r²SCAN predicts that SrV<sub>2</sub>O<sub>6</sub> (strontium metavanadate) [Pnma] has a bulk modulus of 84 GPa.
the study of a defect in HSE06 (with r2SCAN+rVV10's lattice and size correction) gives interstitial Au in Cu2GaAlTe4 [I-4] a donor level below the CBM (HSE06) of 0.54 eV, a defect acceptor charge transition level (CTL) relative to E<sub>V</sub> from the HSE06 hybrid functional of 1.35 eV and a distance of the deepest charge transition level from the closer band edge, calculated with HSE06 of 0.54 eV.
G0W0 with the Bethe-Salpeter equation (from r2SCAN) gives MgZr2O5 [Cmcm] (remark: estimated for the indirect exciton, with the direct one at 6.01 eV) a theoretical G0W0+BSE optical gap of 5.89 eV.
r2SCAN, against HSE06's band edges predicts that interstitial Na in BiNbO4 [Pnna] has a donor transition level below the conduction band minimum of 0.64 eV, an acceptor transition level relative to the valence band maximum of 3.71 eV and a min(E<sub>T</sub> − E<sub>V</sub>, E<sub>C</sub> − E<sub>T</sub>) for the deepest defect level of 0.64 eV.
r²SCAN predicts that ReW<sub>7</sub>Y<sub>16</sub>O<sub>48</sub> [P1] has a ΔH<sub>f</sub> of -3.26 eV/atom.
r²SCAN predicts that bromine at an interstitial site in Hf<sub>5</sub>Ge<sub>4</sub> [Pnma] has a binding energy of an extra bromine atom to the host lattice of -3.65 eV, a volume occupied by a single inserted Br atom of 24.9 Å3 and a change in total magnetic moment of the cell on adding one Br atom of 0.00 μ_B.
r²SCAN gives InHg<sub>2</sub>CuS<sub>4</sub> [Pmn2<sub>1</sub>] a bulk modulus of 64 GPa.
an optimally tuned hybrid (PBE-based, with a spin-orbit correction) predicts that BiLaSrBaO<sub>6</sub> [P-1] has an offset of the lowest direct gap above the band gap, calculated with the optimally tuned hybrid of 0.33 eV.
r2SCAN+rVV10 gives scheelite-type BaWO4 [I41/a] an atomic volume of 16.6 Å³/atom.
r²SCAN predicts that TaRuO<sub>4</sub> [Cmmm] (remark: the magnetic order is undecided) has a maximum on-site magnetic moment of 0.65 μ_B, a magnetization of 0.00 T, a magnitude of the spin polarisation of the Fermi-level density of states of 0.00 % and an energy of the lowest non-ferromagnetic order relative to the ferromagnetic state of 0.0 meV per magnetic atom.
r²SCAN predicts that AgGaO<sub>2</sub> (silver gallium oxide) [I-42d] has a volumetric mass density of 6.43 g/cm³ and a cohesive energy of 4.18 eV/atom.
r²SCAN gives a (11-20)-oriented Mo<sub>2</sub>Hf surface [P6<sub>3</sub>/mmc] a surface energy of 2.90 J/m².
r²SCAN gives a (110)-oriented GaNi<sub>2</sub>Mg<sub>3</sub> surface [Fd-3m] (remark: on the Mg2Ni side of (110), next to Ga, Mg and Ni) a r²SCAN co-adsorption energy of adjacent H<sub>2</sub> fragments of -0.67 eV.
r2SCANh predicts that SnFeMg<sub>14</sub>Si<sub>8</sub>O<sub>32</sub> [P-1] (remark: the magnetic order is undecided) has a maximum on-site magnetic moment of 3.49 μ_B and a magnetization of 0.08 T.
PBEsol predicts that Ti3MoIr [Cmcm] has a shear modulus G of 83 GPa and a modulus of elasticity of 216 GPa.
r²SCAN predicts that KLuMgSe3 [Cmcm] has an atomic volume of 28.1 Å³/atom.
r2SCANh gives Ca<sub>2</sub>SnO<sub>4</sub> (calcium orthostannate) [Pbam] a theoretical direct gap E<sub>g</sub>^dir of 4.43 eV, a volumetric mass density of 4.82 g/cm³ and an energy relative to competing phases of -24 meV atom⁻¹. In experiments on it, the band gap is 5.05 eV.
r2SCAN+rVV10 gives a (103)-oriented Pb<sub>2</sub>TlSe<sub>3</sub> surface [Immm] a surface energy of 0.37 J/m².
r²SCAN predicts that Ca5Sb3 [P63/mcm] has an atomic volume of 31.0 Å³/atom. When it is measured, the volume is 31.02 Å³/atom (diffraction).
r2SCAN+rVV10 gives SnPdSe<sub>3</sub> [C2/m] a volumetric mass density of 5.80 g/cm³, an energy relative to competing phases of 46 meV atom⁻¹ and a cohesive energy of 3.58 eV/atom.
r²SCAN predicts that a (103)-oriented IrSc<sub>3</sub>Si<sub>3</sub> surface [Pnma] has a WF of 3.73 eV.
DD-RSH-CAM gives CaLi<sub>4</sub>P<sub>2</sub> [R-3m] a theoretical energy by which the lowest direct gap exceeds the band gap with the DD-RSH-CAM functional of 1.05 eV.
HSE06 gives Sm<sub>2</sub>Te<sub>3</sub> (samarium(III) telluride) [Pnma] (remark: 4f levels left out) a theoretical bandgap of 0.38 eV. Experimentally, it has a band gap of 0.7 eV.
PBEsol predicts that Al<sub>3</sub>VZr<sub>2</sub> [R-3m] has a magnetic moment of 0.00 μB per atom.
r2SCAN+rVV10, with faces that a learned potential relaxed and DFT didn't gives TiBi4 [P4/mcc] (face: (0 0 1)) a 5 nm particle formation energy from slabs optimized with a machine learning potential rather than DFT of 0.053 eV/atom.
HSE06 predicts that Li2TcI6 [R-3] has a theoretical bandgap of 1.80 eV.
r²SCAN predicts that a (231)-oriented Au<sub>4</sub>Ti surface [I4/m] has a WF of 4.88 eV.
r²SCAN predicts that Ga<sub>8</sub>MnV [Pm-3m] has a shear modulus G of 65 GPa and a modulus of elasticity of 157 GPa.
HSEsol gives Lu<sub>3</sub>SbO<sub>7</sub> [Cmcm] an atomic volume of 12.4 Å³/atom.
r2SCAN (on a learned potential's structures, which DFT didn't relax again where its forces were small, with any size correction from that potential's own relaxations) predicts that Ca2LuNbO6 [P21/c] has an interstitial H migration barrier along the lowest-energy path of 0.603 eV.
r²SCAN predicts that La2Zr3Ge4 [P21/c] has an elongation ratio of the Wulff shape of 1.02, a flatness of the equilibrium crystal shape of 1.19, a proportion of the equilibrium particle surface occupied by the dominant facet type of 23 %, an average surface energy γ<sub>avg</sub> of the Wulff particle of 1.32 J/m², a formation energy at a particle size of 5 nm of -0.701 eV/atom and a particle sphericity from the Wulff construction of 0.94.
LDA predicts that a (10-1)-oriented Ga<sub>3</sub>Ca<sub>3</sub>N<sub>5</sub> surface [P-1] has a surface energy of 1.10 J/m².